DFT results

Calculations on the (100) surface of MnCoZn2 [I4/mmm] (7.3 Å film) with DFT-PBEsol yield a calculated bandgap of 0.00 eV.
Calculations on a neutral V vacancy in HfVAl2 [P4/mmm] (32-atom cell) with vdW-DF-C09 yield a DOS within ~0.4 eV of EF of 0.789 states/eV per atom.
Calculations on CuInSiO₄ [Imma, No. 74] with DFT (r2SCAN) yield a calculated maximum gap around the Fermi energy of 0.523 eV and a calculated energy gap between occupied and unoccupied states of 0.523 eV.
With PBEsol+SOC, we obtain for the (001) facet of magnesium hafnium antimonide (MgHfSb) [P4/nmm, No. 129] (7.3 Å film) (remark: doubtful) a DOS within ~0.2 eV of EF of 0.345 states/eV per atom.
With DFT-PBEsol, we obtain for a neutral vacant zinc site in intermetallic Ag₄Zn₃ [Cmmm, No. 65] (28-atom cell) a DOS within ~0.4 eV of EF of 0.302 states/eV per atom.
Calculations on the (100) facet of rubidium barium tantalum oxide (RbBa₂TaO₅) [Immm, No. 71] (8.1 Å film) with hybrid DFT (HSE06) yield a mean distance to the closest neighbouring atom of 2.207 Å, a vertical distance between the film's topmost and bottommost nuclei of 6.644 Å and a closest atom–atom distance of 1.853 Å.
With HSE12+SOC, we obtain for BeZn2STe2 [P63mc] a calculated bandgap of 1.44 eV.
Calculations on As substituting for S (next to 1 Hf and 2 Zr) in a sheet of HfZrTaS6 (1 in 18) with DFT-PBEsol yield a substitution energy E_sub of 2.14 eV.
With HSEsol, we obtain for the (110) facet of copper platinum antimonide (CuPtSb) [F4̄3m, No. 216] (6.4 Å film) (remark: doubtful: it includes the strain energy of another functional's geometry) a surface energy σ of 1.05 J/m^2.
Calculations on a neutral argon interstitial defect in intermetallic BaPt₄Pd₈ [C2/m, No. 12] (26-atom cell) with DFT (r2SCAN) yield a DOS within ~0.4 eV of EF of 1.076 states/eV per atom.
Calculations on a neutral Sr vacancy in SrNbO3 [I4/mcm] (40-atom cell) with hybrid DFT (HSE06) yield a DOS within ~0.4 eV of EF of 0.206 states/eV per atom.
With DFT-PBEsol, we obtain for the (100) facet of AgInGeO₄ [I4̄, No. 82] (8.1 Å film) an electron affinity χ of 5.89 eV.
With vdW-DF2, we obtain for potassium cobalt chloride (KCoCl₃) [P6₃/mmc, No. 194] a DOS within ~0.2 eV of EF of 0.819 states/eV per atom, a spin polarization ratio near the Fermi energy of -98.24 % and a maximum local spin moment of 2.475 μB.
With HSE12, we obtain for 2H-AgNiO₂ [P6₃/mmc, No. 194] a maximum local spin moment of 1.291 μB. In the lab, AgNiO2 (2H hexagonal, charge-ordered sqrt3 x sqrt3 cell, P6322) shows an ordered moment of 1.522 μB (for Ni, 4 K, neutron powder diffraction).
Calculations on Ta2Nb9 [C2/m] with PET-OMat-S (machine-learned potential) yield a K0 of 171 GPa.
With DFT (r2SCAN), we obtain for a palladium atom occupying a nickel lattice site in intermetallic NbFeIrNi [Pmmm, No. 47] (1 in 8) a substitution energy E_sub of 0.05 eV.
With PBEsol+DMFT, we obtain for B2 CoFe a largest persistent d-electron local moment in the paramagnet of 2.318 μB and a largest instantaneous d-shell moment m_inst of 2.619 μB.
Calculations on a neutral vacant scandium site in scandium silver zirconium selenide (ScAgZrSe₄) [Imma, No. 74] (28-atom cell, from the pure elements) with MS1 (remark: doubtful: it includes the strain energy of another functional's geometry) yield a defect formation energy of 6.90 eV.
Calculations on the (112̄0) facet of intermetallic SrNiAl₂ [R3m, No. 160] (4.2 Å film) with DFT-PBEsol (remark: doubtful) yield a DOS within ~0.2 eV of EF of 0.938 states/eV per atom.
Calculations on Sc3Pt2Ag3 [P-62m] with rev-vdW-DF2 (remark: doubtful: it includes the strain energy of another functional's geometry) yield a formation energy per atom of -0.73 eV atom⁻¹.
Calculations on intermetallic TaW₇ [Pm3̄, No. 200] with HSEsol (remark: doubtful) yield a DOS within ~0.4 eV of EF of 0.387 states/eV per atom.
Calculations on gallium fluoride (GaF₃) [R3̄m, No. 166] with DFT (LDA) yield a K0 of 133 GPa. In the lab, GaF3 (R-3c) shows a bulk modulus of 28 GPa (powder, angle-dispersive X-ray diffraction up to 10 GPa).
With DFT-PBEsol, we obtain for the (112̄0) facet of η-Ti₃N₂ (8.9 Å film) a vacuum work function of 3.14 eV.
With DFT (r2SCAN), we obtain for intermetallic Ba₃CaMg [Cmcm, No. 63] a volume of 51.7 Å³ per atom.